| compound | symmetry | system | observed | functional | result |
|---|---|---|---|---|---|
| AgCrSe2 | #160 | - | a = 3.681, c = 21.21 Å (300 K, diffraction) | r²SCAN | unit-cell edge length a 3.728 Å; c lattice constant 21.09 Å |
| ordered Ta0.5Nb0.5N | #8 | - | - | GGA-PBE | unit-cell edge length a 7.841 Å; b-axis lattice constant 9.065 Å; c lattice constant 5.233 Å |
| BaAlSiH | #156 | - | a = 4.309 Å (powder) | GGA-PBEsol | unit-cell edge length a 4.307 Å; c lattice constant 5.085 Å; density 3.931 g cm⁻³; mean nearest-neighbour (NN) spacing 2.144 Å; closest atom–atom distance 1.750 Å |
| P-AuBr | - | Cd_Au, 1 in 16 | - | PBE+D3(BJ) | unit-cell edge length a 4.192 Å; c lattice constant 12.59 Å; avg. dopant–NN distance (2 neighbors) 2.885 Å; relative change in volume per atom 1.236 % |